{"compound": "Sn", "space_group": "P63/mmc", "method": "PBEsol", "K_0 [GPa]": 42, "measured": "Sn (I41/amd): bulk modulus = 58.2 GPa (cast)"}
{"compound": "rocksalt SrO", "method": "PBEsol", "volume per atom [A^3/atom]": 16.8, "measured": "volume = 14.99 Å³/atom (diffraction)"}
{"compound": "BiInAu4", "space_group": "R3", "system": "uniaxial strain ∥ [0001]: -3%", "method": "LDA", "volume per atom [A^3/atom]": 19.7}
{"compound": "HfPt2SSe5", "system": "sheet, +1% uniaxial strain along a shortest lattice vector", "method": "HSE06@PBE", "remark": "doubtful", "CBM depth below vacuum [eV]": 4.59}
{"compound": "TaSe2", "space_group": "P63/mmc", "method": "PBE+D3(BJ)", "E_f [eV/atom]": -0.81}
{"compound": "rhombohedral GeSe", "space_group": "R3m", "method": "LDA", "volume per atom [A^3/atom]": 21.4, "measured": "GeSe (Pnma): volume = 22.57 Å³/atom (diffraction)"}
{"compound": "GaInAsBi", "space_group": "P3m1", "system": "under biaxial strain of +2% in the (11-20) plane", "method": "LDA", "ε_zz (z normal to the (11-20) plane) [%]": -1.376}
{"compound": "Ag2Li3F5", "space_group": "I4/mmm", "method": "r2SCAN", "theoretical bandgap [eV]": 0.00}